Computed values

tetragonal Cr1 Pd3 in I4/mmm, at 10 GPa by r2SCAN meta-GGA => lattice constant a 3.853 Å, lattice constant c 15.18 Å, density 10.94 g/cm³, mean distance to the nearest neighbour 2.698 Å, shortest distance from Cr to its first shell of neighbours 2.698 Å, longest distance from Cr to its first shell of neighbours 2.724 Å
rhombohedral Al3 B4 N7 in R3m by r2SCAN meta-GGA => lattice constant a 2.810 Å, lattice constant c 48.25 Å, density 3.356 g/cm³, mean distance to the nearest neighbour 1.619 Å, shortest distance from B to its first shell of neighbours 1.520 Å, longest distance from B to its first shell of neighbours 1.708 Å
triclinic C3 Ge2 Si2 Sn1 in P1, -2.4% biaxial strain in the (001) plane by HSE06 hybrid DFT => lattice constant a 4.749 Å, lattice constant b 4.759 Å, lattice constant c 5.846 Å, density 5.369 g/cm³, mean distance to the nearest neighbour 1.991 Å, shortest distance from Si to its first shell of neighbours 1.889 Å
monoclinic C4 Hf1 Mo1 Nb2 in C2/m, -0.75% uniaxial strain along [001] by r2SCAN meta-GGA => lattice constant a 10.52 Å, lattice constant b 3.172 Å, lattice constant c 5.471 Å, density 9.388 g/cm³, mean distance to the nearest neighbour 2.214 Å, shortest distance from Nb to its first shell of neighbours 2.195 Å
trigonal Ag2 Al4 Cu1 Ir1 in P3m1, +1% biaxial strain in the (0001) plane by r2SCAN meta-GGA => lattice constant a 4.267 Å, lattice constant c 8.058 Å, density 7.572 g/cm³, mean distance to the nearest neighbour 2.552 Å, shortest distance from Cu to its first shell of neighbours 2.464 Å, longest distance from Cu to its first shell of neighbours 2.903 Å
Ba2N in R-3m by rev-vdW-DF2 => lattice constant a 3.963 Å, lattice constant c 22.39 Å, density 4.722 g/cm³, mean distance to the nearest neighbour 2.732 Å; vs lab value: a = 4.029, c = 22.425 Å (293 K, diffraction)
tetragonal Al2 C1 Ir1 Ni4 Ru1 in P4/mmm, +3.6% uniaxial strain along [110] by r2SCAN meta-GGA => lattice constant a 3.790 Å, lattice constant c 14.71 Å, density 9.341 g/cm³, mean distance to the nearest neighbour 2.190 Å, shortest distance from Ir to its first shell of neighbours 1.974 Å, longest distance from Ir to its first shell of neighbours 1.974 Å
cubic Ag1 Ga1 in Pm-3m by r2SCAN meta-GGA => lattice constant a 3.261 Å, density 8.504 g/cm³, mean distance to the nearest neighbour 2.824 Å; vs lab value: a = 3.171 Å (diffraction)
tetragonal Ag2 Co1 S4 Sn1 in I-4, -1% biaxial strain in the (001) plane by r2SCAN meta-GGA => lattice constant a 5.708 Å, lattice constant c 11.00 Å, density 4.831 g/cm³, mean distance to the nearest neighbour 2.361 Å, shortest distance from Co to its first shell of neighbours 2.275 Å, longest distance from Co to its first shell of neighbours 2.275 Å
trigonal Pt4 Si5 V1 in P3m1, +0.8% biaxial strain in the (0001) plane by r2SCAN meta-GGA => lattice constant a 3.964 Å, lattice constant c 11.96 Å, density 9.912 g/cm³, mean distance to the nearest neighbour 2.452 Å, shortest distance from Pt to its first shell of neighbours 2.406 Å, longest distance from Pt to its first shell of neighbours 2.819 Å
orthorhombic C1 O2 in Pbcn by HSE06+D3 (remark: doubtful: two programs disagree under rVV10) => lattice constant a 4.886 Å, lattice constant b 6.453 Å
Ba2MnSe4 in Fmmm by r2SCAN meta-GGA (remark: not the ground state) => lattice constant a 7.014 Å, lattice constant b 7.018 Å, lattice constant c 16.21 Å, density 5.372 g/cm³, mean distance to the nearest neighbour 2.726 Å, shortest distance from Mn to its first shell of neighbours 2.481 Å
CsAsS3 in Immm by HSE06 hybrid DFT => lattice constant a 7.410 Å, lattice constant b 9.326 Å, lattice constant c 9.943 Å, density 2.939 g/cm³, mean distance to the nearest neighbour 2.457 Å
monoclinic C1 Si7 in Pm, +3% biaxial strain in the (100) plane by r2SCAN meta-GGA => lattice constant a 5.990 Å, lattice constant b 3.731 Å, lattice constant c 6.522 Å, density 2.377 g/cm³, mean distance to the nearest neighbour 2.166 Å, shortest distance from Si to its first shell of neighbours 1.950 Å
rhombohedral Cd5 Se2 Te5 Zn2 in R3m, +2.4% uniaxial strain along [0001] by r2SCAN meta-GGA => lattice constant a 4.426 Å, lattice constant c 78.77 Å, density 5.551 g/cm³, mean distance to the nearest neighbour 2.716 Å, shortest distance from Se to its first shell of neighbours 2.642 Å, longest distance from Se to its first shell of neighbours 2.703 Å
monoclinic F4 V1 in P21/c, spins ferromagnetic by r2SCAN+D3(BJ) (remark: doubtful) => lattice constant a 5.210 Å
tetragonal Ag1 Al3 Pr1 in I4mm by DFT (PBEsol) => lattice constant a 4.256 Å, density 5.466 g/cm³, mean distance to the nearest neighbour 2.653 Å, shortest distance from Pr to its first shell of neighbours 3.170 Å, longest distance from Pr to its first shell of neighbours 3.610 Å
LaAgIn5 in P4/mmm, -0.75% biaxial strain in the (001) plane by r2SCAN meta-GGA => lattice constant a 4.837 Å, lattice constant c 7.681 Å, density 7.584 g/cm³, mean distance to the nearest neighbour 3.004 Å, shortest distance from Ag to its first shell of neighbours 2.875 Å, longest distance from Ag to its first shell of neighbours 2.875 Å
Ba4Bi2S in I4/mmm, at 4.5 GPa by HSE06 hybrid DFT => lattice constant a 5.593 Å, lattice constant c 17.71 Å, density 5.990 g/cm³, mean distance to the nearest neighbour 3.056 Å, shortest distance from Bi to its first shell of neighbours 3.357 Å, longest distance from Bi to its first shell of neighbours 4.033 Å
orthorhombic B1 Ir1 in Cmcm, +3% biaxial strain in the (010) plane by r2SCAN meta-GGA => lattice constant a 4.109 Å, lattice constant b 5.717 Å, lattice constant c 4.053 Å, density 14.16 g/cm³, mean distance to the nearest neighbour 2.091 Å, shortest distance from B to its first shell of neighbours 2.091 Å
rhombohedral Ga1 Mn1 Rh1 Ru1 in R3m, at 6 GPa by DFT (PBEsol) => lattice constant a 4.168 Å, lattice constant c 10.21 Å, density 10.66 g/cm³, mean distance to the nearest neighbour 2.544 Å, shortest distance from Ru to its first shell of neighbours 2.536 Å, longest distance from Ru to its first shell of neighbours 2.559 Å
CoPd2 in Immm, spins parallel by DFT (PBEsol) => lattice constant a 2.679 Å, lattice constant b 3.702 Å, lattice constant c 8.083 Å, density 11.26 g/cm³, mean distance to the nearest neighbour 2.620 Å
Cu2SiSe3 in Cm, Cm order with 56% unlike pairs by r2SCAN meta-GGA => lattice constant a 6.765 Å, lattice constant b 11.55 Å, lattice constant c 3.888 Å, density 5.237 g/cm³, mean distance to the nearest neighbour 2.327 Å; vs lab value: Cu2SiSe3 (β, monoclinic, Cc): density = 5.15 g/cm³
Y4LuP5 in I4/m, +2% biaxial strain in the (001) plane by r2SCAN meta-GGA => lattice constant a 9.115 Å, lattice constant c 5.620 Å, density 4.876 g/cm³, mean distance to the nearest neighbour 2.810 Å, shortest distance from P to its first shell of neighbours 2.810 Å, longest distance from P to its first shell of neighbours 2.909 Å
hexagonal Mo1 Se6 W2 in P-6m2, -1.5% biaxial strain in the (0001) plane by HSE06+D3 => lattice constant a 3.216 Å, lattice constant c 20.37 Å, density 8.531 g/cm³, mean distance to the nearest neighbour 2.503 Å, shortest distance from W to its first shell of neighbours 2.505 Å, longest distance from W to its first shell of neighbours 2.506 Å
Pd6NiAu in P4/mmm, no spin by r2SCAN meta-GGA => lattice constant a 3.907 Å, lattice constant c 7.739 Å, density 12.57 g/cm³, mean distance to the nearest neighbour 2.702 Å
A15 V3Sn in Pm-3n, -1.5% biaxial strain in the (111) plane by r2SCAN meta-GGA => lattice constant a 4.927 Å, density 7.546 g/cm³, mean distance to the nearest neighbour 2.538 Å, shortest distance from V to its first shell of neighbours 2.466 Å, longest distance from V to its first shell of neighbours 3.113 Å, strain normal to the (111) plane 2.471 %; vs lab value: unstrained V3Sn (Pm-3n): a = 4.96 Å (X-ray diffraction)
hexagonal Al1 B4 Ti1 in P6/mmm, +1.5% biaxial strain in the (11-20) plane by r2SCAN meta-GGA => lattice constant a 3.034 Å, lattice constant c 13.26 Å, density 3.744 g/cm³, mean distance to the nearest neighbour 1.948 Å, shortest distance from B to its first shell of neighbours 1.737 Å, longest distance from B to its first shell of neighbours 1.757 Å
trigonal S2 Se2 Te2 Zr3 in P-3m1 by r2SCAN+D3(BJ) => lattice constant a 3.808 Å, lattice constant c 18.86 Å, density 5.263 g/cm³, mean distance to the nearest neighbour 2.680 Å, shortest distance from S to its first shell of neighbours 2.552 Å, longest distance from S to its first shell of neighbours 2.552 Å
monoclinic C3 Mo4 Ta2 in C2/m, -0.8% biaxial strain in the (001) plane by r2SCAN meta-GGA => lattice constant a 10.79 Å, lattice constant b 3.046 Å, lattice constant c 7.180 Å, density 11.25 g/cm³, mean distance to the nearest neighbour 2.124 Å, shortest distance from C to its first shell of neighbours 2.106 Å
orthorhombic Al2 Cd1 Cu4 Te8 Zn1 in Amm2 by r2SCAN meta-GGA => lattice constant a 8.533 Å, lattice constant b 8.519 Å, lattice constant c 12.24 Å, density 5.624 g/cm³, mean distance to the nearest neighbour 2.596 Å, shortest distance from Cd to its first shell of neighbours 2.794 Å
monoclinic Hg1 N2 in C2/m, at 0.5 GPa by DFT (PBEsol) => lattice constant a 3.353 Å, lattice constant b 5.574 Å, lattice constant c 7.261 Å, density 5.615 g/cm³, mean distance to the nearest neighbour 1.819 Å, shortest distance from Hg to its first shell of neighbours 3.253 Å